| Compound | Symmetry | System | Functional | Remark | Volume [Å³/atom] | experiment |
|---|---|---|---|---|---|---|
| MgCdZnTeO6 | R3 | - | PBEsol | - | 11.3 | - |
| SrCaHf3O8 | Cm | - | SevenNet-l3i5 (machine-learned potential) | - | 14.9 | - |
| CsLaS2 | R-3m | - | PBEsol | - | 31.5 | - |
| AgCuTlInS4 | I-4 | - | LDA | - | 22.3 | - |
| RbSnInF6 | P1 | - | PBEsol | - | 18.1 | - |
| carbon dioxide (CO2) | C2 | - | HSE06 | - | 9.1 | CO2 (Pa-3): volume 14.82 Å³/atom (150 K, diffraction) |
| Ca2MgVO4 | Cmmm | - | PET-OMat-S (machine-learned potential) | not the ground state | 12.3 | - |
| KMg4Sb3 | P4/mmm | - | LDA | - | 28.7 | - |
| ordered Sn0.5Ge0.5 | P3m1 | - | r2SCAN | - | 29.1 | - |
| K3Ta2BiO9 | P-3m1 | +2.25% biaxial strain in the (0001) plane | WC | - | 13.8 | - |
| HfTi3Mo2Pt2 | I4mm | - | r2SCAN | - | 16.2 | - |
| BaAg2InSn | Imm2 | - | r2SCAN | - | 27.3 | - |